Computed values

- Al3PAs2 (P3m1): r2SCAN meta-GGA calculated direct band gap 2.730 eV
- hcp Ag (P63/mmc, No. 194): PET-OMat-S (machine-learned potential) V/N 17.9 Å^3/atom; vs experimental value: volume 17.81 Å³/atom (diffraction)
- trigonal Ti3Ta2 (P3m1, No. 156): rSCAN D(E) averaged from about 0.2 eV below to about 0.2 eV above E_F 1.271 states/eV per atom
- orthorhombic Ti2PdPt (Pmm2, No. 25): DFT (PBE) D(E) averaged from about 0.2 eV below to about 0.2 eV above E_F 1.079 states/eV per atom, average Fermi velocity 3.168 10⁵ m/s
- orthorhombic PbBr2 (Cmce, No. 64), under biaxial strain of -1% in the (001) plane: rev-vdW-DF2 calculated direct band gap 2.488 eV; vs experimental value: unstrained PbBr2 (Pnma): band gap 4.1 eV (8 K, two-photon excitation spectroscopy)
- orthorhombic LiCuGa2S4 (Ama2, No. 40): DFT (PBEsol) (remark: doubtful) average nearest-neighbor distance 2.246 angstrom
- AgCrHfS4 (P2/m), +1.6% uniaxial strain along [100]: DFT (PBEsol) net magnetization 0.43 μB per atom
- trigonal ordered ZnSe0.5Te0.5 (P3m1, No. 156), uniaxially strained by -2.4% along [0001]: GLLB-SC electron band mass 0.13 mₑ